| compound | space group | case | experiment | theory | remark | result |
|---|---|---|---|---|---|---|
| GaInZn3O6 | R3m | - | - | GAM | - | enthalpy of formation -1.44 eV atom⁻¹ |
| Ti2Ag4Ni2B | I4/mmm | on the lattice of Ti2Rh4Ni2B | - | DFT-r2SCAN | - | net magnetization 0.43 μ_B/atom |
| VTa5 | P4/mmm | - | - | PET-OMat-S (machine-learned potential) | - | average volume per atom 17.5 Å^3/atom |
| Ba3MgN2O | P4/mmm | - | - | DFT-PBEsol | - | average volume per atom 22.3 Å^3/atom |
| YScCS | P63mc | - | - | DFT-HSE06 | doubtful | calculated lowest direct bandgap 1.242 eV |
| IrTi5 | P4/mmm | - | - | PET-OMAD-S (machine-learned potential) | - | lowest q = 0 optical phonon frequency ν_opt (minus sign if imaginary) 100.2 1/cm |
| LiIn2AsS2 | I-4m2 | - | - | DFT-r2SCAN | - | average volume per atom 24.6 Å^3/atom |
| Nb4Ta3Ti | P4/mmm | - | - | DFT-r2SCAN | - | DOS near EF (about ±0.2 eV) 1.582 states/eV per atom |
| MgBa2S2I2 | I4/mmm | - | - | PBEsol+D3(BJ) | doubtful: it includes the strain energy of another functional's geometry | enthalpy of formation -2.09 eV atom⁻¹ |
| ZnCdMg2Se4 | R3m | - | - | PBEsol+D3(BJ) | - | average volume per atom 24.9 Å^3/atom |
| Ta2Ba2O7 | Imma | applied [001]–[010] shear of +1.2% | - | DFT-HSE06 | - | calculated lowest direct bandgap 4.755 eV; E_strained − E_unstrained 0.673 meV per atom; stress in shear 1.219 GPa |
| WPt5Al4 | P4/mmm | - | - | DFT-PBEsol | - | average volume per atom 14.4 Å^3/atom |
| CTe2 | R-3c | - | - | PET-OMAD-S+D3(BJ) (machine-learned potential) | - | lowest q = 0 optical phonon frequency ν_opt (minus sign if imaginary) -230.6 1/cm |
| CuAuRb2S2 | C2/m | - | - | DFT-PBEsol | - | average volume per atom 31.2 Å^3/atom |
| K2PBr5 | I4mm | - | - | DFT-PBEsol | - | lowest q = 0 optical phonon frequency ν_opt (minus sign if imaginary) 17.66 1/cm; direction-averaged optical dielectric constant 3.788; polarization-averaged long-wavelength refractive index 1.946; refractive index difference ne − no -0.257 |
| RhW4 | R-3m | - | - | DFT-r2SCAN | - | ρ(300 K) 47.9 micro-ohm cm |
| Al2InScN4 | P2/m | -1% (001) biaxial strain | - | MACE-MPA-0 (machine-learned potential) | - | E_strained − E_unstrained 3.282 meV per atom; avg. in-plane stress (+ = tension) -5.163 GPa |
| BiAu3Na2KSb | R3m | - | - | DFT-HSE06 | - | calculated lowest direct bandgap 0.683 eV |
| CoTa5 | Cmmm | - | - | DFT-r2SCAN | - | a 4.510 angstrom; cell length b 9.966 angstrom; c 4.495 angstrom; ρ 15.84 g/cm^3; average nearest-neighbor distance 2.754 angstrom |
| Zr3Sr2O8 | C2/m | - | - | rVV10 | doubtful: it includes the strain energy of another functional's geometry | enthalpy of formation -3.51 eV atom⁻¹ |
| Lu2SrS2H4 | I4/mmm | under uniaxial strain of +1% in the [100] direction | - | DFT-PBEsol | - | lowest q = 0 optical phonon frequency ν_opt (minus sign if imaginary) 70.20 1/cm |
| BiSeO | I4/mmm | - | - | PET-OMAD-S (machine-learned potential) | - | C44 6.93 GPa; Voigt-Reuss-Hill Poisson ratio ν_VRH 0.377 |
| NbIrSi | F-43m | - | NbIrSi (Pnma): volume 14.76 Å³/atom (diffraction) | DFT (LDA) | - | average volume per atom 16.8 Å^3/atom |
| SnCuRh2 | P4/mmm | - | - | DFT-PBEsol | - | bulk modulus 201 GPa |
| Pb2TlCsCl6 | R3 | - | - | DFT-HSE06 | - | calculated E_gap 3.52 eV |
| RbKTl2S2 | Pm | - | - | DFT-r2SCAN | - | average volume per atom 33.3 Å^3/atom |
| VTi2C2Si | P63mc | - | - | DFT-r2SCAN | - | DOS near EF (about ±0.4 eV) 0.385 states/eV per atom |
| NaO3 | Imm2 | - | a = 3.507, b = 5.27, c = 5.77 Å (diffraction, on the paper's own axes) | DFT-r2SCAN | - | a 3.070 angstrom; cell length b 5.430 angstrom; c 5.915 angstrom; ρ 2.391 g/cm^3; average nearest-neighbor distance 1.599 angstrom; average distance between Na and its 6 nearest neighbours 2.382 angstrom |
| CuAu3Cl4 | I-42m | in the Ag3CuCl4 lattice | - | DFT-PBEsol | without LO-TO splitting | highest optical phonon frequency at Γ 238 1/cm |
| pyrite-type CoPS | - | - | - | DFT-PBEsol | - | static dielectric constant κ 26.5 |
| Heusler Co2FeGe | - | - | saturation moment per atom 1.42 μB (polycrystal, saturation magnetisation at 5 K) | HISS | - | net magnetization 1.50 μ_B/atom |
| Sc3MgO | Pmmm | - | - | DFT-r2SCAN | - | average volume per atom 18.6 Å^3/atom |